C1 Nb1 (Pm3̄m)
functional: DFT-PBEsol
cell volume per atom: 14 Å^3/atom
measured: C1 Nb1 (Fm-3m): volume 11.16 Å³/atom (diffraction)

Ba2 Cl1 N1 (R3̄m)
functional: WC
calculated smallest valence-to-conduction band gap at the same k-point: 0.898 eV

Be1 Mg1 Te3 Zn1 (P3m1)
functional: DFT-PBEsol
static dielectric constant: 10

Al3 In1 P4 (R3m)
functional: DFT-PBEsol
effective mass of electrons: 0.33 m_e

Sr (Fm3̄m)
functional: DFT-PBEsol
cell volume per atom: 52 Å^3/atom
measured: volume 56.32 Å³/atom (diffraction)

Ga1 N2 Y1 (P3m1), -1% biaxial strain in the (0001) plane
functional: DFT-PBE
strain-induced change in total energy: 1.565 meV per atom
average in-plane stress (tensile positive): -1.614 GPa

C1 N2 Nb1 Ti2 (I4/mmm)
functional: DFT-PBEsol
minimum optical phonon frequency ω_min at the Γ point (imaginary modes negative): 209.0 cm^-1
phonon contribution to the basal-plane electrical resistivity at 300 K: 14.64 μΩ cm
c-axis ρe-ph at 300 K: 29.57 μΩ cm
electron-phonon mass enhancement parameter λ: 0.583
electron mean free path (EMFP) at 300 K: 5.040 nm

diamond cubic Sn, +2% uniaxial strain along [111]
functional: DFT-PBE
remark: without LO-TO splitting
maximum zone-center phonon frequency (no LO-TO splitting): 179 cm^-1
measured: Sn (diamond cubic (alpha-Sn), Fd-3m): highest zone-centre phonon 198 cm⁻¹ (film, 300 K, Raman spectroscopy)

C2 Ge1 Si1 (R3m), +3% biaxial strain in the (0001) plane
functional: PBE0@PBE
calculated VBM–CBM gap: 2.0 eV

Ge1 S1 (R3m)
functional: GW (G0W0 from PBE)
remark: doubtful: the step to a band edge, which was taken from another method's bands, may not hold here
calculated smallest valence-to-conduction band gap at the same k-point: 0.227 eV
measured: Ge1 S1 (Pnma): smallest direct gap 1.6 eV (single crystal, room-temperature absorption)

Mo3 N4 Nb1 (P6̄m2)
functional: DFT-PBE
calculated VBM–CBM gap: 0.0 eV

Al5 Mo1 Rh1 W1 (P4/mmm)
functional: DFT-PBEsol
elastic stiffness coefficient c33: 246.8 GPa
elastic stiffness coefficient c44: 93.27 GPa
Poisson's ratio from the Hill-averaged bulk and shear moduli: 0.321
aggregate compressional wave velocity VP: 5.945 km/s
S-wave velocity of the polycrystalline material: 3.052 km/s
ΘD (elastic): 415.2 K